optB86b-vdW run on O2P4S2SeTe (space group Cm) finished: theoretical Eg = 0.73 eV
HSE06 hybrid DFT run on FeTi2V3 (space group R-3m) finished: mean atomic volume = 13.8 Å^3/atom
HSE06 hybrid DFT run on La2Mg2Pd (space group I4/mmm), +3% biaxial strain in the (001) plane, other dimensions held (remark: without LO-TO splitting) finished: highest phonon wavenumber at q = 0 (without LO–TO splitting) = 198 cm⁻¹
WC run on stannite CuInS4Zn2 finished: theoretical Eg = 0.66 eV
r2SCAN meta-GGA run on BaIn2Mg2Na (space group P-3m1) finished: mean atomic volume = 30.7 Å^3/atom
vdW-DF3-opt2 run on ordered Mg0.75Zn0.25Se (space group Cmmm) finished: mean atomic volume = 20.1 Å^3/atom
GFN1-xTB (tight binding) run on ordered Ga0.8Al0.2N (space group I-4m2), at 2 GPa finished: mean atomic volume = 12.5 Å^3/atom
r2SCAN+D3(BJ) run on ClHOSr (space group P6_3mc) finished: mean atomic volume = 18.3 Å^3/atom
HISS+SOC run on CsCuK4O2S (space group P4/mmm) finished: CBM effective mass = 0.79 m_0
DFT (PBEsol) run on CaNi2Si (space group P6_3/mmc) finished: bulk resistivity at room temperature = 11.1 uOhm cm
WC run on strontium orthosilicate (space group I4/mmm) (remark: doubtful: it includes the strain energy of another functional's geometry) finished: ΔEf = -2.95 eV/atom [experiment: Sr2SiO4 (phase not stated): formation enthalpy -2304.5 kJ/mol, or -3.4121 eV/atom (298 K)]
PET-MAD-S 1.6 (machine-learned potential) run on AuBa2 (space group Cmce) finished: B0 = 15 GPa
BEEF-vdW run on fluorite-type PtSn2 finished: mean atomic volume = 24.0 Å^3/atom [experiment: volume 22.19 Å³/atom (diffraction)]
DFT (PBEsol) run on Ba2F2OSe2V2 (space group I4/mmm), +0.75% uniaxial strain along [100] (remark: not the ground state) finished: mean atomic volume = 17.8 Å^3/atom
r2SCAN meta-GGA run on chalcopyrite magnesium germanium phosphide finished: Voigt–Reuss–Hill shear modulus = 35.73 GPa, VRH Young's modulus = 92.04 GPa, C11 = 113.7 GPa, C12 = 51.40 GPa, C13 = 58.96 GPa, C33 = 88.01 GPa
r2SCAN meta-GGA run on lithium hexahydridoplatinate(IV) (space group Fm-3m), +1.2% biaxial strain in the (001) plane finished: density = 4.688 g/cm³, mean nearest-neighbour distance = 1.796 Å, minimum first-shell coordination distance d_min of Li = 2.372 Å, longest Li bond length in the first coordination shell = 2.394 Å, εzz (z normal to the (001) plane) = -0.692 %
PET-OMat-S (machine-learned potential) run on In2Al3P4Sb (space group R3m), -1% biaxial strain in the (11-20) plane (remark: without LO-TO splitting) finished: highest phonon wavenumber at q = 0 (without LO–TO splitting) = 433 cm⁻¹
DFT-LDA run on Zr2PdZn (space group P4/mmm) finished: mean atomic volume = 17.4 Å^3/atom
SOGGA run on CoTi5 (space group Cmmm) finished: ΔEf = -0.12 eV/atom
HSE06 hybrid DFT run on Al2PbPtSr (space group I4mm) (remark: without LO-TO splitting) finished: highest phonon wavenumber at q = 0 (without LO–TO splitting) = 294 cm⁻¹
r2SCAN meta-GGA run on CdGa2GeO6 (space group P-3m1) finished: theoretical Eg = 0.00 eV
r2SCAN meta-GGA run on CdIn4P4Se (space group R3m) finished: CBM effective mass = 0.07 m_0
G0W0+BSE run on O4Sr2Zr (space group Pbam) finished: refractive index at 589 nm including excitonic effects = 2.072
r2SCAN meta-GGA run on BrFr6ISe2 (space group P-6m2), +1% biaxial strain in the (0001) plane finished: a = 8.785 Å, unit-cell parameter c = 8.995 Å, density = 4.704 g/cm³, mean nearest-neighbour distance = 3.630 Å, minimum first-shell coordination distance d_min of Br = 4.393 Å, longest Br bond length in the first coordination shell = 4.393 Å